Calculated properties

alpha-magnesium pyrovanadate, -3% uniaxial strain along [010] by HSE06 -> unit-cell parameter a 6.662 angstrom, lattice constant b 8.139 angstrom, lattice parameter c 9.575 angstrom, crystallographic density Dx 3.420 g cm⁻³, mean nearest-neighbour distance 1.740 angstrom, smallest first-neighbour distance of magnesium 1.987 angstrom; vs experimental value: Mg2V2O7 (alpha, monoclinic, P21/c): a = 6.605, b = 8.414, c = 9.483 Å (powder XRD, on the paper's own axes); unstrained Mg2V2O7 (triclinic, P-1): density 3.1 g/cm³
HfCo6Ge6 (P6/mmm) by r²SCAN -> unit-cell parameter a 5.008 angstrom, lattice parameter c 7.680 angstrom, crystallographic density Dx 9.636 g cm⁻³, mean nearest-neighbour distance 2.427 angstrom
lead tin sulfide (Pb3SnS4) (Cmmm, No. 65) by r²SCAN -> unit-cell parameter a 8.397 angstrom, lattice constant b 11.87 angstrom, lattice parameter c 4.199 angstrom, crystallographic density Dx 6.890 g cm⁻³, mean nearest-neighbour distance 2.952 angstrom, smallest first-neighbour distance of sulfur 2.936 angstrom
KCd2Zn2As3 (R-3m) by r²SCAN -> unit-cell parameter a 4.236 angstrom, lattice parameter c 37.85 angstrom, crystallographic density Dx 5.246 g cm⁻³, mean nearest-neighbour distance 2.671 angstrom
MgHg5SeTe5 (P3m1, No. 156), -1.5% uniaxial strain along [1-100] by r²SCAN -> unit-cell parameter a 4.544 angstrom, lattice parameter c 22.49 angstrom, crystallographic density Dx 7.121 g cm⁻³, mean nearest-neighbour distance 2.791 angstrom, smallest first-neighbour distance of magnesium 2.685 angstrom, maximum first-shell bond length around magnesium 2.812 angstrom
Cu2SiSe3 (Cc, No. 9), +4.5% biaxial strain in the (100) plane by r²SCAN -> unit-cell parameter a 6.553 angstrom, lattice constant b 12.26 angstrom, lattice parameter c 6.980 angstrom, crystallographic density Dx 4.936 g cm⁻³, mean nearest-neighbour distance 2.352 angstrom, smallest first-neighbour distance of selenium 2.264 angstrom; vs experimental value: Cu2SiSe3 (Cc): a = 6.669, b = 11.797, c = 6.633 Å (single crystal, single-crystal X-ray diffraction, on the paper's own axes); unstrained Cu2SiSe3 (β, monoclinic, Cc): density 5.237 g/cm³ (X-ray density)
cesium erbium sulfide (CsErS2) (R-3m, No. 166) by PBEsol -> unit-cell parameter a 4.043 angstrom, lattice parameter c 23.56 angstrom, crystallographic density Dx 5.440 g cm⁻³, mean nearest-neighbour distance 2.904 angstrom; vs experimental value: a = 4.039, c = 24.017 Å
Mo2NiPt intermetallic (Pmm2, No. 25) by r²SCAN -> unit-cell parameter a 2.688 angstrom, lattice constant b 4.355 angstrom, lattice parameter c 4.831 angstrom, crystallographic density Dx 13.09 g cm⁻³, mean nearest-neighbour distance 2.675 angstrom, smallest first-neighbour distance of molybdenum 2.679 angstrom
Cd2GeSiN4 (I-42m, No. 121), +3% biaxial strain in the (001) plane by r²SCAN -> unit-cell parameter a 4.518 angstrom, lattice parameter c 10.07 angstrom, crystallographic density Dx 6.166 g cm⁻³, mean nearest-neighbour distance 1.919 angstrom, smallest first-neighbour distance of nitrogen 1.788 angstrom, maximum first-shell bond length around nitrogen 1.919 angstrom
CsNaBi2Ti4O12 (Amm2, No. 38) by HSE06 -> unit-cell parameter a 7.613 angstrom, lattice constant b 7.537 angstrom, lattice parameter c 9.852 angstrom, crystallographic density Dx 5.624 g cm⁻³, mean nearest-neighbour distance 1.960 angstrom, smallest first-neighbour distance of sodium 2.457 angstrom
lead scandium bismuth oxide (Pb2ScBiO6) (R-3, No. 148) by HSE06 -> unit-cell parameter a 5.852 angstrom, lattice parameter c 14.25 angstrom, crystallographic density Dx 9.007 g cm⁻³, mean nearest-neighbour distance 2.184 angstrom
Ba6Zn2HgIn3 (Immm) by r²SCAN (remark: doubtful: the k-mesh, or the interpolation on it, may be too coarse) -> unit-cell parameter a 5.932 angstrom, lattice constant b 8.413 angstrom, lattice parameter c 17.80 angstrom
barium nickel germanide (BaNi2Ge) (P63/mmc, No. 194) by r²SCAN -> unit-cell parameter a 4.133 angstrom, lattice parameter c 11.09 angstrom, crystallographic density Dx 6.627 g cm⁻³, mean nearest-neighbour distance 2.578 angstrom
Co3NiCu2 intermetallic (P4mm, No. 99), +0.5% biaxial strain in the (001) plane by PBEsol -> unit-cell parameter a 2.471 angstrom, lattice parameter c 10.55 angstrom, crystallographic density Dx 9.345 g cm⁻³, mean nearest-neighbour distance 2.434 angstrom, smallest first-neighbour distance of copper 2.471 angstrom, maximum first-shell bond length around copper 2.533 angstrom
LaPtAsO (P4/nmm, No. 129) by r²SCAN -> unit-cell parameter a 4.270 angstrom, lattice parameter c 8.231 angstrom, crystallographic density Dx 9.402 g cm⁻³, mean nearest-neighbour distance 2.456 angstrom
V2Pt2Se7Te (P3m1, No. 156), spins ferromagnetic by r2SCAN+D3(BJ) -> unit-cell parameter a 3.632 angstrom, lattice parameter c 22.93 angstrom, crystallographic density Dx 7.436 g cm⁻³, mean nearest-neighbour distance 2.525 angstrom